Simulation summary

Compound	Space group	Case	Method	Result	expt.
ZrRuPtSi2	I-4m2	on the lattice of ZrRuNiSi2	r2SCAN	N(E) within ~0.2 eV of E_F 0.323 states/eV per atom	-
trigonal Ta3VC2	P3m1, No. 156	-	RPBE	N(E) within ~0.2 eV of E_F 0.326 states/eV per atom	-
hexagonal TiMoN2	P63/mmc, No. 194	-	r2SCAN	N(E) within ~0.2 eV of E_F 0.595 states/eV per atom	-
Cu	-	-	PBE	N(E) within ~0.2 eV of E_F 0.304 states/eV per atom; mean Fermi velocity ⟨v_F⟩ 10.91 10⁵ m/s; Drude plasma energy ħω_p averaged over directions 8.938 eV; directionally averaged resistivity–mean free path product 6.761 10⁻¹⁶ Ω m²	plasma energy 8.88 eV (Drude fit to measured dielectric function)
rock-salt NbC	Fm-3m, No. 225	(001) biaxial strain, ε_∥ = +1.6%, ε_⊥ = 0	PBEsol	N(E) within ~0.2 eV of E_F 0.376 states/eV per atom; mean Fermi velocity ⟨v_F⟩ 7.946 10⁵ m/s; Drude plasma energy ħω_p averaged over directions 7.389 eV; free-carrier plasma energy in the ab plane 7.380 eV; Drude plasma energy ħω_p along the c axis 7.409 eV; directionally averaged resistivity–mean free path product 7.263 10⁻¹⁶ Ω m²	-
tetragonal Pb2ZnSe2Te	I4/mmm, No. 139	constrained to the Pb2SnSe2Te lattice	r2SCAN	N(E) within ~0.2 eV of E_F 0.243 states/eV per atom	-
B2 YZn	Pm-3m	+2% biaxial strain in the (001) plane	AM05	N(E) within ~0.2 eV of E_F 1.110 states/eV per atom; mean Fermi velocity ⟨v_F⟩ 2.963 10⁵ m/s; total energy per atom referenced to zero strain 5.083 meV/atom; half-trace of the in-plane stress tensor (compression negative) 2.011 GPa	-
tetragonal MoW2	I4/mmm, No. 139	constrained to the NbW2 lattice	PBEsol	N(E) within ~0.2 eV of E_F 0.531 states/eV per atom; mean Fermi velocity ⟨v_F⟩ 6.991 10⁵ m/s; Drude plasma energy ħω_p averaged over directions 7.508 eV; free-carrier plasma energy in the ab plane 7.523 eV; Drude plasma energy ħω_p along the c axis 7.478 eV; directionally averaged resistivity–mean free path product 7.738 10⁻¹⁶ Ω m²	-
hcp Mg	-	-	PBEsol	N(E) within ~0.2 eV of E_F 0.412 states/eV per atom; mean Fermi velocity ⟨v_F⟩ 9.920 10⁵ m/s; Drude plasma energy ħω_p averaged over directions 7.688 eV; free-carrier plasma energy in the ab plane 7.550 eV; Drude plasma energy ħω_p along the c axis 7.957 eV; directionally averaged resistivity–mean free path product 9.650 10⁻¹⁶ Ω m²	-
θ-TaN	P-6m2	+1.5% uniaxial strain along [1-100]	PBE	N(E) within ~0.2 eV of E_F 0.032 states/eV per atom; total energy per atom referenced to zero strain 4.175 meV/atom; stress along the uniaxial loading direction (positive for tension) 8.148 GPa	-
B2 RhAl	Pm-3m	-	r2SCAN	N(E) within ~0.2 eV of E_F 0.254 states/eV per atom; mean Fermi velocity ⟨v_F⟩ 5.997 10⁵ m/s	-
Pd	Fm-3m	-	PBEsol	N(E) within ~0.2 eV of E_F 2.120 states/eV per atom; mean Fermi velocity ⟨v_F⟩ 2.958 10⁵ m/s; polycrystalline shear modulus in the Voigt-Reuss-Hill approximation 53.21 GPa; VRH-averaged elastic modulus E 146.8 GPa; elastic stiffness c11 245.6 GPa; elastic stiffness c12 182.9 GPa	shear modulus 43 GPa (polycrystal, coarse-grained, fully dense), Young's modulus 112 GPa (in tension), C11 222.13 GPa (single crystal, 293 K, ultrasonic), C12 176 GPa (single crystal, 300 K)